DFT results

[DFT-PBEsol] Ta2GeSi3 (space group Amm2): lattice constant a = 4.645 Å, lattice constant b = 4.646 Å, lattice constant c = 8.221 Å, density = 9.711 g/cm³, mean distance to the nearest neighbour = 2.686 Å
[PET-OMat-S (machine-learned potential)] Fe3Sn (space group Fm-3m): volume = 13.6 Å³ per atom; vs measured: Fe3Sn (P63/mmc): volume 13.98 Å³/atom (diffraction)
[WC] MoSSe, free-standing 2D crystal, +3% biaxial strain in its plane: energy relative to the unstrained cell = 23.97 meV/atom, mean in-plane stress, positive in tension = 4.190 N/m
[PBE+U] Gd5AgS8 (space group I-4): largest spin moment on one atom = 6.870 μB
[PBE+D3(BJ)] TiPtS2Se2 (space group C2/m) (remark: doubtful): density of states within about 0.2 eV of the Fermi level = 0.180 states/eV per atom
[DFT (LDA)] GaN (space group Fm-3m), on the lattice of AlN: calculated band gap = 1.31 eV; vs measured: unstrained GaN (wurtzite, P63mc): band gap 3.39 eV (298 K)
[PET-OMat-S (machine-learned potential)] Sn2STe (space group P4/mmm): volume = 29.3 Å³ per atom
[DFT-PBE] WMo2Ni2 (space group C2/m), +1% uniaxial strain along [100]: lattice constant a = 8.893 Å, lattice constant b = 2.629 Å, lattice constant c = 6.680 Å, density = 11.70 g/cm³, mean distance to the nearest neighbour = 2.614 Å, shortest distance from Mo to its first shell of neighbours = 2.610 Å
[revTPSS] WC-type niobium(III) nitride (space group P-6m2): density of states within about 0.2 eV of the Fermi level = 0.101 states/eV per atom, energy relative to the rocksalt structure = -213.3 meV/atom
[PET-OMat-S (machine-learned potential)] rutile titanium(IV) oxide (remark: without LO-TO splitting): highest zone-center phonon = 769 cm⁻¹; vs measured: highest zone-centre phonon 826 cm⁻¹ (rutile, Raman)
[LAK] In7P6As (space group R3m): electron effective mass = 0.10 electron masses
[PW91+SOC] SnSTe, free-standing 2D crystal, on the lattice of MoSTe (remark: doubtful): work function = 5.54 eV